{"formula": "Mg2Cd2SeS3", "sg": "P1, #1", "xc": "PET-MAD-S 1.6 (machine-learned potential)", "volume per atom [Å³ per atom]": 24.1}
{"formula": "MgSn4SeTe4", "sg": "I4mm, #107", "xc": "PBEsol", "volume per atom [Å³ per atom]": 29.2}
{"formula": "intermetallic V2AgCu", "sg": "P4mm, #99", "xc": "AM05", "volume per atom [Å³ per atom]": 13.6}
{"formula": "HfVWSi6 (hafnium vanadium tungsten silicide)", "sg": "Fmm2, #42", "xc": "LDA", "volume per atom [Å³ per atom]": 13.7}
{"formula": "Heusler TiFe2Sn", "xc": "HSE06", "volume per atom [Å³ per atom]": 13.3, "measured": "volume 13.96 Å³/atom (diffraction)"}
{"formula": "YHfPt4Ge2", "sg": "P-6m2", "xc": "PBEsol", "volume per atom [Å³ per atom]": 17.5}
{"formula": "KS (potassium sulfide)", "sg": "P6_3/mmc, #194", "xc": "optPBE-vdW", "volume per atom [Å³ per atom]": 30.3}
{"formula": "Ga4N2PAs", "sg": "P-42m, #111", "xc": "PBEsol", "volume per atom [Å³ per atom]": 15.9}
{"formula": "Ba2GeI6", "sg": "R-3m, #166", "xc": "rVV10", "volume per atom [Å³ per atom]": 45.5}
{"formula": "AgZn2GaSe4 (silver zinc gallium selenide)", "sg": "I-42m, #121", "case": "+2.4% [110] uniaxial strain", "xc": "r2SCAN", "volume per atom [Å³ per atom]": 23.9}
{"formula": "Ca2SrCl6 (calcium strontium chloride)", "sg": "P-62m, #189", "xc": "PBEsol", "volume per atom [Å³ per atom]": 22.9}
{"formula": "Cu2ZnGeTe4", "sg": "I-42m", "case": "-4.5% uniaxial strain along [110]", "xc": "BEEF-vdW", "volume per atom [Å³ per atom]": 28.3}
{"formula": "K2NaP", "sg": "F-43m", "xc": "LDA", "volume per atom [Å³ per atom]": 24.9}
{"formula": "intermetallic ZnNi2In", "sg": "P4/mmm, #123", "xc": "rMS-RPBEl", "volume per atom [Å³ per atom]": 13.5}
{"formula": "ordered Mg0.5Zn0.5O", "sg": "P4/mmm, #123", "case": "(1+1) SL", "xc": "PBEsol+U", "volume per atom [Å³ per atom]": 9.6}
{"formula": "Ag5InF8 (silver indium fluoride)", "sg": "I-4, #82", "xc": "SevenNet-0 (machine-learned potential)", "volume per atom [Å³ per atom]": 14.1}